Benchmark for TlInSiS4 (Pnma)

Volume: calculated: r²SCAN+rVV10 26.42 Å³/atom | experiment: 26.02 Å³/atom (diffraction)